DFT results

At the PET-MAD-S 1.6 (machine-learned potential) level, MgCu2-type BaPt$_{2}$ shows a volume per atom of 21.3 Å3/atom.
At the DFT (PBEsol) level, Sn2GeSiO8 (space group I-4) (+1.5% biaxial strain in the (100) plane, other dimensions held) shows a calculated smallest valence-to-conduction band gap at the same k-point of 1.304 eV.
At the DFT (PBEsol) level, Hf$_{2}$KLuO$_{6}$ (space group Amm2, orthorhombic) (pressurized to 8 GPa) shows a unit-cell edge length a of 8.064 Å, a cell parameter along the b axis of 5.595 Å, a cell length c of 5.730 Å, a mass density of 8.570 g/cc, a mean nearest-neighbour distance of 2.094 Å and a mean distance d$_{avg}$ of the 12 nearest atoms from the Lu site of 2.720 Å.
At the DFT (PBEsol) level, As$_{2}$BGa (space group F-43m, cubic) shows a volume per atom of 18.1 Å3/atom.
At the PBE+D3 level, Bi$_{5}$SbSe$_{4}$Te$_{5}$ (space group Cm, monoclinic) (remark: doubtful: the gap is so narrow that the bands may be inverted) shows an electron effective mass of 0.18 m_0.
At the PET-MAD-S 1.6 (machine-learned potential) level, kesterite Cu$_{2}$GeSe$_{4}$Zn (under uniaxial strain of -1% in the [110] direction) shows a volume per atom of 21.7 Å3/atom. When unstrained Cu2GeSe4Zn (I-42m) is measured, the volume is 21.73 Å³/atom (diffraction).
At the PET-OMat-S (machine-learned potential) level, LiMgSn (space group F-43m, cubic) (remark: without LO-TO splitting) shows a highest Γ-point phonon frequency of 374 cm⁻¹.
According to PET-OMat-S (machine-learned potential), B2 CsI has a volume per atom of 51.1 Å3/atom. Experimentally, it has a volume of 47.62 Å³/atom (diffraction).
According to DFT (r2SCAN), AgFeO$_{6}$Si$_{2}$ (space group C2/c, monoclinic) has a magnetic moment per atom of 0.00 Bohr magnetons per atom.
According to PET-OMat-S (machine-learned potential), CrFeO3 (space group R32) has an elastic modulus C$_{44}$ of 100.8 GPa, a Poisson's ratio ν$_{H}$ in the Hill approximation of 0.291, a longitudinal sound speed in the polycrystalline material of 8.014 km s⁻¹, a shear sound speed (polycrystalline) of 4.351 km s⁻¹ and a Debye temperature Θ$_{D}$ from the average sound velocity of 661.1 K.
At the DFT (PBE) level, Sr2TiSnO6 (space group Fm-3m) (+2% uniaxial strain along [110]) (remark: doubtful) shows an electron effective mass of 1.93 m_0.
At the GW (G0W0 from PBE) level, C$_{2}$GeSi (space group P3m1, trigonal) ((11-20) in-plane biaxial strain of +3.6%) shows a calculated smallest valence-to-conduction band gap at the same k-point of 4.093 eV.
According to HSE06@PBE, AlAs$_{6}$Ga$_{5}$ (space group Cm, monoclinic) ((001) in-plane biaxial strain of -1.5%) has a calculated smallest valence-to-conduction band gap at the same k-point of 1.183 eV.
According to PET-OMAD-S (machine-learned potential), a two-dimensional crystal of MoS$_{4}$W (uniaxial ΔL/L$_{0}$ = +1.5% along the in-plane direction orthogonal to a shortest lattice vector) has a strain energy E$_{s}$ of 2.464 meV/atom and an in-plane uniaxial stress (+ tensile, − compressive) of 1.855 N/m.
According to DFT (PBEsol), Mn2RuPtSb2 (space group Pmn21) has a volume per atom of 16.9 Å3/atom.
According to DFT (PBEsol), AsBrCaHf (space group Pmm2, orthorhombic) has a volume per atom of 22.4 Å3/atom.
According to HSE03, ZrVS4 (space group P-6m2) has a calculated band-gap energy of 0.00 eV.
According to r2SCAN0, TiWO5 (space group Pm) (at 7.5 GPa) has a calculated band-gap energy of 3.38 eV.
According to PBEsol+D3(BJ)-ATM, NaMgBi (space group P4/nmm) has a bulk modulus K of 29 GPa.
At the PBE0@PBE level, SSeZn$_{2}$ (space group R3m, rhombohedral) shows a calculated smallest valence-to-conduction band gap at the same k-point of 3.083 eV.
At the DFT (PBEsol) level, HfO2 (space group Pbca) shows a Voigt–Reuss–Hill shear modulus of 76.17 GPa, a polycrystalline Young's modulus (Hill) of 202.1 GPa, a Poisson's ratio ν$_{H}$ in the Hill approximation of 0.327, a longitudinal sound speed in the polycrystalline material of 5.741 km s⁻¹ and a shear sound speed (polycrystalline) of 2.911 km s⁻¹. In the lab, HfO2 (P21/c) shows a shear modulus of 109.2 GPa (powder, sonic resonance at room temperature). In the lab, HfO2 (phase not stated) shows a Young's modulus of 220 GPa and a Poisson's ratio of 0.25 (bulk value).
According to MACE-MPA-0 (machine-learned potential), MgNb$_{2}$O$_{6}$ (space group P4$_{2}$/mnm, tetragonal) ((001) in-plane biaxial strain of -1.5%) has a strain energy E$_{s}$ of 4.744 meV/atom and a direction-averaged in-plane stress σ$_{ip}$ (positive for tension) of -4.308 GPa.
At the PET-OMAD-S (machine-learned potential) level, Al$_{2}$AsSb (space group R3m, rhombohedral) shows a bulk modulus K of 57 GPa.
At the LAK level, 27R-SiC (space group R3m) (+3% biaxial strain in the (0001) plane) shows an electron effective mass of 0.40 m_0. Experimentally, unstrained SiC (α, P63mc) has an electron mass of 0.6 m_e (averaged effective mass).
According to PBE+D3(BJ), B$_{5}$InN$_{5}$P (space group P3m1, trigonal) has a volume per atom of 10.4 Å3/atom.
At the DFT (LDA) level, AuSn$_{4}$ (space group Ccce, orthorhombic) (+2.4% strain along [001], no Poisson relaxation) (remark: doubtful) shows a strain energy E$_{s}$ of 4.706 meV/atom.
According to RPBE, vacancy-ordered double perovskite Cl$_{6}$Cs$_{2}$Pb (space group Fm-3m, cubic) has a volume per atom of 36.4 Å3/atom. As measured, Cl6Cs2Pb (Fm-3m) has a volume of 31.57 Å³/atom (diffraction).
At the r2SCAN+SOC level, InLuPd (space group P-62m, hexagonal) ((0001) in-plane biaxial strain of +1%) shows a density of electronic states g(E) within roughly 0.2 eV on either side of the Fermi level of 0.590 states/eV per atom.
According to DFT (PBE), Cs$_{2}$LaO$_{8}$Ta$_{2}$ (space group P4/mmm, tetragonal) (under uniaxial strain of -0.8% in the [100] direction) has a cell length c of 15.46 Å, a mass density of 6.321 g/cc, a mean nearest-neighbour distance of 2.311 Å, a shortest Cs nearest-neighbour distance of 3.245 Å, a longest center-to-vertex distance in the Cs coordination polyhedron of 3.355 Å and a mean strain normal to the load axis of 0.147 %.
According to DFT (PBE), Al$_{3}$La$_{2}$O$_{9}$Y (space group Cmmm, orthorhombic) ((001) in-plane biaxial strain of +1.2%) has a strain energy E$_{s}$ of 3.269 meV/atom and a direction-averaged in-plane stress σ$_{ip}$ (positive for tension) of 4.227 GPa.
At the DFT (PBE) level, NbSi$_{6}$W$_{2}$ (space group Fmmm, orthorhombic) (under uniaxial strain of +1% in the [001] direction) shows a density of electronic states g(E) within roughly 0.2 eV on either side of the Fermi level of 0.268 states/eV per atom.
According to DFT (r2SCAN), PrBi2O4Br (space group P4/mmm) has a density of electronic states g(E) within roughly 0.2 eV on either side of the Fermi level of 0.337 states/eV per atom, a spin polarisation near the Fermi level of 92.67 % and a maximum local spin moment of 1.746 μ_B.